Simulation summary

crystal  symmetry  system  functional  remark  result  experimental value
MgB9N  R-3m, No. 166  (0001) surface, terminated by Mg over 3 B, from the bulk band edges  HSE06  -  CBM depth below vacuum 3.22 eV  -
chalcopyrite ZnGeAs2  -  native Ge interstitial, in the growth that favours it most  r2SCAN with HSE06 band edges  -  E_form at the VBM (q = +2) 2.43 eV; E_form at the VBM (q = +1) 3.24 eV; E_form at the VBM (q = 0) 3.73 eV; E_form at the VBM (q = -1) 4.85 eV; E_form at the VBM (q = -2) 5.93 eV  -
AgBiFe2O6(O2)  P1  -  r²SCAN  -  calculated lowest direct bandgap 0.68 eV; calculated SOC-corrected band gap 0.41 eV  -
6H-ZnS  P63mc  neutral Zn vacancy, site 2b at 1/3 2/3 0.83, Zn-rich  r²SCAN  -  formation enthalpy 4.65 eV  -
LaRh3Ga2  P6/mmm  (11-21) surface, ending in half a plane of Rh over LaRh2Ga2  r²SCAN  -  γ_surf 1.56 J m-2  -
diamond-cubic Ge  Fd-3m  S on Ge's site  HSE06  -  charge-state transition level (1+/2+) referenced to the VBM 0.29 eV; charge-state transition level (1+/2+) under the CBM 0.46 eV; charge-state transition level (0/1+) referenced to the VBM 0.45 eV; charge-state transition level (0/1+) under the CBM 0.30 eV  Ge (Fd-3m): defect level below the conduction band = 590 meV (for S, double donor, singly ionised state D+ (+/++), substitutional), defect level below the conduction band = 280 meV (for S, substitutional double donor, neutral state D0 (0/+)), defect level below the conduction band = 0.3 eV (for S, donor (+/0), substitutional)
Hg5Se4S  R3m, No. 160  (10-11) surface, terminated by half a plane of Hg over Se, Hg, Se, Hg and S  r2SCAN+rVV10  -  average surface energy of the two slab faces 0.38 J m-2; isotropic part of the mean tensile surface stress 0.2 N/m  -
V3O5  P2/c, No. 13  -  r2SCAN+U  -  atomic volume 10.3 Å³/atom  volume = 10.24 Å³/atom (diffraction)
CoPaTe2  R3m, No. 160  -  r2SCAN+rVV10  -  ΔE_hull 151 meV/atom; cohesive energy (E_coh) 4.85 eV per atom; ρ_calc 7.97 g/cc; formation energy with SOC -0.644 eV per atom  -
Nb3Si  I-4, No. 82  (100) surface, terminated by Nb over Si  r²SCAN  -  γ_surf 2.54 J m-2  -
cubic Y2O3  Ia-3  interstitial Pt  r2SCAN with HSE06 band edges  further charges may be stable  0–0 transition energy for hole capture starting from charge state +1 2.86 eV; Franck–Condon relaxation energy on hole trapping by the +1 charge state 1.26 eV; mean energy of the phonons coupled to hole capture by a centre of charge +1 53 meV; lower limit of the Huang-Rhys parameter for hole capture at q = +1 23.5; classical hole capture barrier (q = +1) 0.51 eV; emission peak energy for radiative hole capture in charge state +1 1.60 eV  -
PuTe3  Cmcm, No. 63  (010) surface, terminated by 2 Te over Pu  r2SCAN+rVV10  -  sphere-integrated magnetic moment of the topmost plutonium atoms 4.94 μB  -